Calculated properties

Q: What does MACE-MPA-0 (machine-learned potential) give for CuAlCo$_5$ in I4mm, #107 (+0.8% biaxial strain in the (001) plane)?
A: The volume is 11 Å³ per atom.

Task: estimate the r2SCAN meta-GGA result for NbTaCN in Cm, #8.
Answer: density of states within about 0.4 eV of the Fermi level 0.293 states/eV per atom and energy relative to the C2/m order -0.413 meV/atom

Q: What does MACE-MPA-0 (machine-learned potential) give for Co4Pt6Ni2CuAu3 in P1?
A: The formation energy is 0.0 eV per atom.

Q: What does HSE06 hybrid DFT give for Pb3Zn2S2Te3 in Cm?
A: The theoretical smallest direct gap is 1.163 eV.

Q: What does PET-OMAD-S (machine-learned potential) give for Au$_2$Ca$_5$ in C2/c, #15 (-2.4% uniaxial strain along [010])?
A: The volume is 30 Å³ per atom.
Measurements on unstrained Au2Ca5 (C2/c) find a volume of 31.50 Å³/atom (diffraction).

Q: What does DFT-LDA give for Bi$_4$S$_2$TeSeCl$_4$ in Cm, #8 (remark: doubtful: it includes the strain energy of another functional's geometry)?
A: The formation energy is -0.7 eV per atom.

Task: estimate the DFT (PBEsol) result for Ta4Ir5P5 in I-4 (at 4 GPa) (remark: doubtful).
Answer: mean electron effective mass 0.49 electron masses

Task: estimate the r2SCAN meta-GGA result for Cs2MnF4 in I4/mmm.
Answer: net magnetic moment 0.0 μB per atom

Q: What does HSE06 hybrid DFT give for rock-salt ScSe in Fm-3m (-1.5% biaxial strain in the (111) plane)?
A: The theoretical band gap is 0.0 eV.

Task: estimate the MACE-MPA-0 (machine-learned potential) result for HgGeO3 in R-3c.
Answer: bulk modulus 167 GPa

Task: estimate the vdW-DF2 result for SnNiPt$_5$Si$_2$ in I$\bar{4}$m2, #119.
Answer: density of states within about 0.2 eV of the Fermi level 0.319 states/eV per atom

Q: What does MACE-MPA-0 (machine-learned potential) give for B2 HfNi in Pm$\bar{3}$m, #221?
A: The formation energy is -0.4 eV per atom.
In experiments on HfNi (Cmcm), the formation enthalpy is -96.7 kJ/mol, or -0.501 eV per atom (by direct synthesis calorimetry).

Q: What does DFT-LDA give for Cd$_4$Pb$_6$Se$_4$TeS$_5$ in Pm, #6?
A: The theoretical band gap is 0.3 eV.

Task: estimate the DFT (PBEsol) result for AgV$_7$ in I4/mmm, #139.
Answer: volume 13 Å³ per atom

Task: estimate the DD-RSH-CAM result for spinel magnesium orthogermanate (at 10 GPa).
Answer: theoretical band gap 7.7 eV
Measurements on Mg2GeO4 (spinel, Fd-3m) find an optical gap of 5.1 eV (film, spectroscopic ellipsometry).

Task: estimate the DFT (PBEsol) result for Sn$_2$AuNi$_9$ in P4/mmm, #123 (on the lattice of Ni9InSn2).
Answer: density of states within about 0.4 eV of the Fermi level 1.248 states/eV per atom, spin polarisation near the Fermi level -21.61 % and largest spin moment on one atom 0.343 μB

Task: estimate the GLLB-SC result for GeS2 in I-42d (+2% biaxial strain in the (100) plane) (remark: doubtful).
Answer: hole mass (harmonic mean over directions) 0.783 m_e

Task: estimate the EAM (force field) result for AgCoW$_2$ in Pmm2, #25 (at 4 GPa).
Answer: volume 16 Å³ per atom

Q: What does MACE-MPA-0 (machine-learned potential) give for NaBiPb2O6 in C2/m?
A: The bulk modulus is 53 GPa.

Task: estimate the r2SCAN meta-GGA result for atokite (SnPd$_3$) (-2% biaxial strain in the (001) plane).
Answer: volume 16 Å³ per atom
Measurements on unstrained SnPd3 (Pm-3m) find a volume of 15.61 Å³/atom (diffraction).

Q: What does DFT-LDA give for ZrGeO$_4$ (zirconium orthogermanate) in Cmmm, #65?
A: The lowest optical phonon at the zone centre (negative if imaginary) is 98.43 cm⁻¹.

Q: What does r2SCAN meta-GGA give for MgAl10O16 in R3m (+1.6% uniaxial strain along [1-100])?
A: The volume is 9 Å³ per atom.

Task: estimate the vdW-DF2 result for stannite SnHgCu$_2$Se$_4$ (+2.4% biaxial strain in the (001) plane).
Answer: reflectance at 589 nm 28.75 %, refractive index at 589 nm 2.824, extinction coefficient at 589 nm 1.109, refractive index at 193 nm 1.847 and extinction coefficient at 193 nm 2.033

Task: estimate the r2SCAN meta-GGA result for AlIn$_5$P$_3$Sb$_3$ in P3m1, #156.
Answer: volume 29 Å³ per atom